First-principles data

Calculations on Mn$_{3}$GeO$_{6}$ [R3, rhombohedral] with DFT (r2SCAN) (remark: the magnetic order is undecided) yield a largest atomic moment of 4.03 μB, a magnetisation of 0.00 T and a lead of parallel spins over the best other order of -68 meV per magnetic atom.
With DFT (r2SCAN), we obtain for Zn$_{5}$Pd$_{4}$Sr$_{2}$ [Fmmm, orthorhombic] a shear modulus of 32 GPa and a Young's modulus of 85 GPa.
With DFT (r2SCAN), we obtain for a (010) slab of SnTi$_{4}$ [P2$_{1}$/m, monoclinic] a work function of 4.1 eV.
With DFT (r2SCAN), we obtain for GaMg$_{2}$AgS$_{4}$ [I-42m, tetragonal] a magnetic moment of 0.0 μB/atom.
With DFT (r2SCAN), we obtain for VSnCu$_{12}$As$_{2}$S$_{16}$ [I-42m, tetragonal] a volume of 18 Å³/atom.
Calculations on antifluorite K2O [Fm-3m] with AFQMC on cohesion (against r2SCAN) yield a correction by AFQMC to the cohesive energy of -0.02 eV per atom.
Calculations on Co$_{2}$Fe$_{8}$Si [C2/m, monoclinic] with DFT (r2SCAN) yield a largest atomic moment of 2.83 μB, a magnetisation of 2.25 T, a size of the spin polarisation at Fermi level of 31 % and a lead of parallel spins over the best other order of 57 meV per magnetic atom.
With vdW-DF3-opt2, we obtain for Sn$_{2}$Te$_{3}$ [R-3m, rhombohedral] a formation energy of -0.2 eV/atom.
With DFT (r2SCAN), we obtain for cubic BaZrO3 [Pm-3m] a volume of 15 Å³/atom. When it is measured, the volume is 14.73 Å³/atom (diffraction).
Calculations on a (013) slab of TcVHf [Imma, orthorhombic] with DFT (r2SCAN) yield a surface energy of 2.8 J/m2.
Calculations on Ti$_{2}$YN [Cmmm, orthorhombic] with DFT (r2SCAN) yield a density of 4.95 g/cm³, an energy above competing phases of 187 meV/atom, a cohesive energy of 5.48 eV/atom and a states at Fermi level of 0.91 per eV per atom.
With DFT (r2SCAN), we obtain for ordered Rb$_{0.5}$Na$_{2.5}$Hg [Immm, orthorhombic] a theoretical band gap of 0.0 eV.
Calculations on a (105) slab of AlMn$_{2}$ [I4/mmm, tetragonal] with DFT (r2SCAN) yield a surface energy of 1.8 J/m2.
Calculations on Ba$_{2}$O$_{5}$Se [C2/m, monoclinic] with AFQMC on the volume (with the RPA's size correction) yield a volume by AFQMC of 18.28 Å³ per atom, a correction by AFQMC to the volume of -2.2 % and a bulk modulus by AFQMC of 35.5 GPa.
With a learned potential, at 300 K with vibrations, on a structure that the potential relaxed and DFT didn't, we obtain for Ti$_{8}$C$_{3}$N$_{4}$ [C2/m, monoclinic] a volume at 300 K with vibrations by a learned potential of 10.35 Å³ per atom.
With DFT (r2SCAN), we obtain for Ru$_{3}$SrO$_{9}$ [C2/m, monoclinic] a formation energy of -1.3 eV/atom.
With r2SCAN+U, we obtain for a (10-1) slab of NiGeO$_{2}$ [P2$_{1}$, monoclinic] a surface energy of 0.6 J/m2.
Calculations on ZnBa$_{2}$P$_{2}$ [Ibam, orthorhombic] with r2SCAN+rVV10 yield an energy to give off solid Zn of 0.59 eV per Zn atom.
With DFT (r2SCAN), we obtain for a (001) slab of Hf$_{3}$Ba$_{4}$O$_{10}$ [I4/mmm, tetragonal] a surface energy of 0.6 J/m2.
Calculations on a (011) slab of CuSbSe [Pnma, orthorhombic] with r2SCAN+rVV10 yield a work function of 4.9 eV.
Calculations on CoPdP [P4/nmm] with the RPA on a second structure type (on r2SCAN's orbitals) yield a relative energy of the half-Heusler form by the RPA of 255 meV per atom.
With DFT (r2SCAN), we obtain for chromium dioxide (CrO$_{2}$) [Pnma, orthorhombic] a largest atomic moment of 1.80 μB, a magnetisation of 0.75 T and a lead of parallel spins over the best other order of 54 meV per magnetic atom. Measurements on CrO2 (P42/mnm) find a saturation magnetisation of 0.643 T.
Calculations on TiTbGe [I4/mmm, tetragonal] with DFT (r2SCAN) (remark: 4f moments left out) yield a magnetic moment of 0.6 μB/atom.
Calculations on a (11-22) slab of Ag$_{2}$Ta [P6/mmm, hexagonal] with DFT (r2SCAN) yield a surface energy of 1.8 J/m2.